DFT results

* ordered WGe₀.₅Si₁.₅ [Amm2, No. 38]: LAK formation energy -0.08 eV per atom
* Co₂HfGa₂ [I4/mmm, No. 139]: DFT (PBE) (remark: doubtful: it includes the strain energy of another functional's geometry) formation energy -0.21 eV per atom
* Ga₅P₂Bi₃ [Imm2, No. 44]: PET-OMAD-S (machine-learned potential) formation energy -0.06 eV per atom
* ZrTaSiN [R3m, No. 160]: DFT-LDA formation energy -1.00 eV per atom
* Zn₄P₂S [P4/mmm, No. 123]: DFT (PBE) formation energy -0.01 eV per atom
* ZrSnSe₄ [P-4m2, No. 115]: DFT-LDA (remark: doubtful: it includes the strain energy of another functional's geometry) formation energy -0.65 eV per atom
* LiCrMo₂O₈ [P-1, No. 2]: PBE+U formation energy -2.19 eV per atom
* CaIrSi₃ [I4mm, No. 107]: DFT (PBEsol) (remark: doubtful: it includes the strain energy of another functional's geometry) formation energy -0.68 eV per atom
* Al₃BSb₂As₂ [Pmm2, No. 25]: DFT-LDA formation energy -0.04 eV per atom
* WTeReSe₉ [P3m1, No. 156]: DFT (r2SCAN) (remark: doubtful: it includes the strain energy of another functional's geometry) formation energy 0.16 eV per atom
* TiSSe [P2₁/m, No. 11]: PBE+D3(BJ) formation energy -1.28 eV per atom
* BAlAsSb [Pm, No. 6]: WC formation energy 0.16 eV per atom
* FePtNi₂ [F-43m, No. 216]: DFT (r2SCAN) (remark: doubtful: it includes the strain energy of another functional's geometry) formation energy 0.41 eV per atom
* Zr2HfN3 [P-3m1]: MACE-MPA-0 (machine-learned potential) formation energy -1.78 eV per atom
* HfSi₂O₆ [C222, No. 21]: SevenNet-0 (machine-learned potential) formation energy -3.01 eV per atom
* BiPb₂TaO₆ [Fm-3m, No. 225]: DFT (PBEsol) formation energy -1.69 eV per atom
* SrAg4PSb [R3m]: DFT (PBE) (remark: doubtful: it includes the strain energy of another functional's geometry) formation energy -0.26 eV per atom
* YGa₃Al₄N₈ [Cm, No. 8]: DFT (r2SCAN) formation energy -1.21 eV per atom
* L12 Fe₃Al: DFT (PBE) formation energy -0.20 eV per atom [experimental value: Fe3Al (Fm-3m): formation enthalpy -78 kJ/mol (assessed experimental data)]
* CaHgH3F [Amm2]: DFT (r2SCAN) (remark: doubtful: it includes the strain energy of another functional's geometry) formation energy -0.74 eV per atom
* Al₅NP₂As₂ [R3m, No. 160]: PET-OMAD-S (machine-learned potential) formation energy -0.47 eV per atom
* MgLaScO₄ [I4mm, No. 107]: DFT-LDA formation energy -3.37 eV per atom
* rhombohedral LaGaO₃ [R-3c, No. 167]: DFT (PBE) formation energy -2.64 eV per atom
* Ca₂PdHgO₄ [P4/mmm, No. 123]: DFT (PBEsol) formation energy -1.46 eV per atom